Calculated properties

Compound	Space group	System	measured	Functional	V/N [Å³ per atom]
SnO2	P3121	-	SnO2 (P42/mnm): volume 11.91 Å³/atom (diffraction)	DFT-LDA	14.9
Sn2Rb2H5Br	P4/mmm	pressure: 1 GPa	-	r2SCAN+rVV10	20.2
In3GaSe4	P3m1	+0.5% biaxial strain in the (0001) plane	-	PET-MAD-S 1.6+D3(BJ) (machine-learned potential)	28.3
NiTlCs2F6	Fm-3m	-	-	PET-OMat-S (machine-learned potential)	18.3